Calculated properties

## ordered Hf1.5Zr1.5CN (space group R3, No. 146), 2/2 superlattice
GGA-PBE results
density of states within about 0.4 eV of the Fermi energy: 0.577 states/eV per atom

## Nb6IrAu (space group Pm-3, No. 200), 1/1 superlattice
vdW-DF-cx results
density of states within about 0.4 eV of the Fermi energy: 0.904 states/eV per atom

## La6LuSc (space group Pmm2), 1 + 1 superlattice
r²SCAN results
density of states within about 0.4 eV of the Fermi energy: 1.565 states/eV per atom

## FePdNiPt (space group P4/mmm, No. 123), 1/1 superlattice
WC results
density of states within about 0.4 eV of the Fermi energy: 0.949 states/eV per atom
degree of spin polarisation around E_F: -54.74 %
maximum site-projected spin moment: 3.118 μB

## InMnO3 (space group P63/mmc, No. 194)
r²SCAN results
remark: not the ground state
density of states within about 0.4 eV of the Fermi energy: 0.102 states/eV per atom
degree of spin polarisation around E_F: 96.44 %
maximum site-projected spin moment: 3.729 μB
experiment: InMnO3 (P63cm): ordered moment = 3.25 μB (for Mn, at 1.5 K, by neutron diffraction, on a powder)

## Mn2Co2SbAs (space group P-4m2), 2 + 2 superlattice
r²SCAN results
remark: doubtful
density of states within about 0.4 eV of the Fermi energy: 0.527 states/eV per atom
degree of spin polarisation around E_F: 66.42 %
maximum site-projected spin moment: 3.706 μB

## ordered W0.25Mo0.75 (space group P4/mmm, No. 123)
PBE+SOC results
density of states within about 0.4 eV of the Fermi energy: 0.591 states/eV per atom

## Ir
LDA results
density of states within about 0.4 eV of the Fermi energy: 0.904 states/eV per atom
direction-averaged Drude plasma frequency: 10.97 eV
direction-averaged ρλ: 3.610 10⁻¹⁶ Ω m²
experiment: Ir (Fm-3m): product of resistivity and mean free path = 3.8 10⁻¹⁶ Ω m² (film, 295 K, by Fuchs' model, Fuchs-Sondheimer fit of resistivity against thickness)

## hcp Sc (space group P63/mmc)
r²SCAN results
density of states within about 0.4 eV of the Fermi energy: 1.663 states/eV per atom

## TaVNb2N4 (space group Pmm2, No. 25), 1/1 superlattice
LDA results
density of states within about 0.4 eV of the Fermi energy: 0.144 states/eV per atom

## MnNiSeTe (space group P3m1)
GGA-PBE results
density of states within about 0.4 eV of the Fermi energy: 0.547 states/eV per atom
degree of spin polarisation around E_F: 18.82 %
maximum site-projected spin moment: 3.704 μB

## HfMoN2 (space group P-6m2, No. 187)
GGA-PBE results
density of states within about 0.4 eV of the Fermi energy: 0.290 states/eV per atom